Compound & Space group & System & Functional & Remark & Result & experiment \\
\hline
orthorhombic NiAl$_{3}$ & Pmmm, orthorhombic & (001) biaxial strain, ε$_{∥}$ = +1.6%, ε$_{⊥}$ = 0 & SCAN & - & theoretical energy gap 0.00 eV & unstrained NiAl3 (Pnma): band gap 0 eV (metallic, no gap) \\
tetragonal LaPtGa$_{5}$ & P4/mmm, tetragonal & - & optB88-vdW & doubtful: it includes the strain energy of another functional's geometry & formation energy from the elements -0.55 eV per atom & - \\
monoclinic NaZrPO$_{5}$ & C2/c, monoclinic & - & PBEsol & - & theoretical minimum direct band gap 4.102 eV & - \\
cubic In$_{6}$Ga$_{2}$N & Fm$\bar{3}$m, cubic & - & revTPSS & - & theoretical energy gap 0.00 eV & - \\
cubic Rb$_{2}$SiH$_{6}$ & Fm$\bar{3}$m, cubic & - & HSE06 & - & K$_{0}$ 18 GPa & - \\
LaCuInGa2 & Imm2 & - & PBEsol & - & mean atomic volume 20.2 Å³/atom & - \\
MgAl$_{2}$O$_{4}$ spinel & Fd$\bar{3}$m, cubic & uniaxial strain ε = -0.75% along [111] & r2SCAN & - & mean atomic volume 9.4 Å³/atom & unstrained MgAl2O4 (Fd-3m): volume 9.42 Å³/atom (diffraction) \\
tetragonal Mn$_{4}$Co$_{5}$ & I4/mmm, tetragonal & - & GAM & - & formation energy from the elements -0.06 eV per atom & - \\